Computed values

DFT-PBEsol gives Ag3VTe4 (P-43m) (remark: doubtful) an electron band mass of 2.77 m_0.
B3LYP predicts that BeCu2SnS4 (I-42m) has a V/N of 20 Å^3/atom.
MACE-MPA-0 (machine-learned potential) predicts that Zn6Te5O (I222, orthorhombic) (remark: without LO-TO splitting) has a highest phonon wavenumber at q = 0 (without LO–TO splitting) of 342 cm⁻¹.
rev-vdW-DF2 predicts that Si2Te3 (P-31m) (+1.5% shear strain between [1-100] and [11-20]) has a DOS within ~0.2 eV of EF of 0.355 states/eV per atom, a total energy per atom referenced to zero strain of 0.512 meV atom⁻¹ and a shear stress of 0.368 GPa.
RS-DDH predicts that C9H9ClO3 (P21, monoclinic) (at 0.5 gigapascals) has a theoretical direct band gap of 5.931 eV.
PBEsol+DMFT gives RuMnIr6 (P4/mmm) a theoretical bandgap of 0.0 eV.
DFT-PBEsol gives Fe6Al2GaB6 (C2/m, monoclinic) a V/N of 9 Å^3/atom.
DFT (LDA) gives Pb2CuO2Cl2 (I4/mmm) a heat of formation of -1.3 eV/atom.
DFT-PBEsol gives Ti5Mg3 (Cmmm) a theoretical bandgap of 0.0 eV.
DFT-PBEsol predicts that MnCu4Hg5 (P4/mmm, tetragonal) (ε_biax = +2.4% in the (001) plane, all other strains zero) has a DOS within ~0.2 eV of EF of 0.367 states/eV per atom, a spin polarisation of the electronic states near the Fermi level of -23.53 %, a highest spin moment of any atom of 3.810 Bohr magnetons and an average in-plane stress (tensile positive) of 4.677 GPa.
PET-OMat-S (machine-learned potential) predicts that TiGe (Cmmm) (on the lattice of TiSi) (remark: without LO-TO splitting) has a highest phonon wavenumber at q = 0 (without LO–TO splitting) of 328 cm⁻¹.
DFT-HSE06 predicts that GdAlH6 (R-3m, rhombohedral) has a theoretical bandgap of 2.7 eV.
PET-OMat-S (machine-learned potential) gives Fe2MnNi4 (Imm2, orthorhombic) a heat of formation of 0.0 eV/atom.
DFT-PBEsol predicts that AuPd2NiSn2 (P3m1, trigonal) (remark: without LO-TO splitting) has a highest phonon wavenumber at q = 0 (without LO–TO splitting) of 208 cm⁻¹.
MACE-MPA-0+D3(BJ) (machine-learned potential) gives HfPtSe4 (P1) a heat of formation of -0.8 eV/atom.
SevenNet-l3i5 (machine-learned potential) gives α-GaAgO2 (R-3m) a bulk modulus B of 136 GPa. In the lab, it shows a bulk modulus of 169 GPa (3-layer polytype, powder, synchrotron XRD to 9.7 GPa).
DFT (LDA) gives AsTe (Fm-3m, cubic) a V/N of 25 Å^3/atom.
DFT-PBEsol gives Al7PAs2Sb4 (R3m, rhombohedral) (at 2 gigapascals) a mh* (harmonic average over directions) of 0.262 m_0.
TASK gives CsNa2PO4 (I-42m) (remark: doubtful) a mh* (harmonic average over directions) of 1.776 m_0.
DFT-r2SCAN predicts that MgO (Pm-3m) (at 16 GPa) has a V/N of 8 Å^3/atom. Experimentally, MgO (Fm-3m) at ambient pressure has a volume of 9.33 Å³/atom (diffraction).
DFT-PBEsol gives CdIn2SiO6 (R3, rhombohedral) (R3 ordering, 65% unlike pairs) a total energy with respect to the R-3-ordered phase of -18.38 meV atom⁻¹.
DFT (LDA) predicts that TiPt2Se5Te (P3m1, trigonal) has a DOS within ~0.2 eV of EF of 0.282 states/eV per atom.
DFT-PBEsol gives AuAlSTe (I212121, orthorhombic) (remark: doubtful: the gap is so narrow that the bands may be inverted) an electron band mass of 0.07 m_0.
DFT-r2SCAN gives β-niobium subcarbide (uniaxial strain ε = -3% along [11-20]) a V/N of 14 Å^3/atom.